Calculated properties

Crystal; Space group; System; experimental value; Method; Volume [Å³ per atom]
rhombohedral GeSiCSn; R3m; -; -; rev-vdW-DF2; 17.7
rock-salt GeC; Fm-3m; -; -; GFN1-xTB (tight binding); 10.6
trigonal KTlI₂; P3̄m1; -; -; PBEsol; 42.3
CoAg; P-6m2; -; -; LDA; 13.3
cubic palladium disulfide; -; -; PdS2 (Pbca): volume 18.99 Å³/atom (diffraction); PBE; 17.6
monoclinic TiNbVSi₆; P2; -; -; PBEsol; 13.6
monoclinic LiBi₈InTe₁₄; P2/m; -; -; PBE+D3(BJ); 32.2
orthorhombic Zr₄CN₃; Cmmm; +0.75% isotropic strain within the (001) plane; -; PBE; 12.5
AlAg; Pm-3m; -; AlAg (R-3m): volume 17.18 Å³/atom (diffraction); AM05; 16.1
rhombohedral GaAlAs₂; R3m; -; -; PBEsol; 22.8
NbW3S2Se6; P3m1; +2.4% biaxial strain in the (0001) plane; -; rev-vdW-DF2; 20.9
monoclinic Cd₂Sn₂AsP₃; Pc; -; -; PET-OMAD-S (machine-learned potential); 25.8
monoclinic In₄GaAlP₆; Cm; under uniaxial strain of -1.5% in the [100] direction; -; PBEsol; 23.4
tetragonal Ba₂TiCrO₆; P4/mmm; -; -; PBE; 12.6
hexagonal Au₂Bi; P6₃/mmc; -; Au2Bi (Fd-3m): volume 20.87 Å³/atom (diffraction); r2SCAN; 21.9
monoclinic Mg₃CdZn₂O₆; Cm; -2% isotropic strain within the (001) plane; -; PBEsol; 12.4
hexagonal TaMo₃As₄; P6̄m2; under uniaxial strain of +2% in the [0001] direction; -; PBEsol; 16.2
chalcopyrite copper indium diselenide; I4̄2d; +1.5% isotropic strain within the (001) plane; unstrained CuInSe2 (I-42d): volume 24.29 Å³/atom (diffraction); r2SCAN; 24.8
monoclinic SnCO₄; Cc; +1% isotropic strain within the (001) plane; -; PBEsol; 12.1
rammelsbergite (nickel diarsenide); -; under uniaxial strain of +1.2% in the [010] direction; unstrained NiAs2 (Pnnm): volume 16.29 Å³/atom (diffraction); PET-OMat-S (machine-learned potential); 16.7
orthorhombic AgCu₂Sn; Amm2; +1.5% isotropic strain within the (100) plane; -; PBEsol; 15.6
tetragonal GaAlP₂; P4̄m2; -; -; revPBE; 21.4
TiReGe; P-62m; -1% uniaxial strain along [11-20]; -; r2SCAN; 15.0
B2 TiCo; Pm3̄m; -; -; r2SCAN+rVV10; 13.2
monoclinic Al₄PAs₂Sb; Cm; -; -; GFN1-xTB (tight binding); 22.3
tetragonal ScSi₂NbO₈; I4̄m2; -2.4% isotropic strain within the (110) plane; -; r2SCAN; 10.2
rhombohedral Hf₂Ti₃O₁₀; R3̄m; -; -; PBE; 10.0
InN; P-6m2; -; InN (P63mc): volume 15.39 Å³/atom (diffraction); r2SCAN+rVV10; 15.5
cubic Tl₆NbAsSe₈; P4̄3m; -; -; PBE; 32.4
rhombohedral Ni₂CuSn; R3m; -; Ni2CuSn (Fm-3m): volume 13.05 Å³/atom (diffraction); PBEsol; 12.9
germanium-I; -; -; volume 22.64 Å³/atom (298 K, diffraction); LDA; 21.9
Ba2Rh2N3F3; Fmm2; -; -; SevenNet-l3i5 (machine-learned potential); 21.0